Computed values

crystal & symmetry & case & method & remark & result & measured \\
\hline
W$_2$Mo$_2$Se$_7$Te & P3m1 & - & GFN1-xTB (tight binding) & - & K$_0$ 54 GPa & - \\
Y$_2$Ni$_3$PCl & R3m & +2% axial strain in the [0001] direction & MACE-MPA-0 (machine-learned potential) & doubtful: it relaxed to a cell whose proportions differ from the given one's by over 8% & E$_{strain}$ 0.559 meV per atom; axial stress under uniaxial loading (tensile positive) 0.436 GPa & - \\
FeB-type MnB & Pnma & +4.5% biaxial strain in the (001) plane & DFT-PBEsol & - & unit cell dimension a 5.602 Å; lattice constant b 3.096 Å; c-axis lattice parameter 3.972 Å; mass density 6.339 g/cm^3; average nearest-neighbor distance 1.990 Å; shortest Mn–X distance (X in the first shell) 2.135 Å & MnB (Pnma): a = 5.56, b = 2.977, c = 4.145 Å (diffraction, on the paper's own axes); unstrained MnB (Pnma): density = 6.2 g/cm³ (288 K) \\
Si3CO8 & C2 & - & DFT-PBE & - & calculated VBM–CBM gap 5.95 eV & - \\
ZrGeO$_4$ & Cmmm & +3% axial strain in the [100] direction & GW (G0W0 from PBE) & - & calculated direct gap E$_g$,dir 2.909 eV & - \\
WNbCSi & R3m & +3.6% isotropic strain within the (0001) plane & DFT-r2SCAN & - & strain perpendicular to the (0001) plane -4.436 % & - \\
Ta2NbCN2 & Ima2 & - & PET-OMat-S (machine-learned potential) & - & mean atomic volume 11.8 Å³ per atom & - \\
PtCu & P4/mmm & at a pressure of 9 GPa & DFT-PBEsol & - & density of states within about 0.2 eV of the Fermi energy 0.878 states/eV per atom; average v$_F$ 4.055 10⁵ m/s & - \\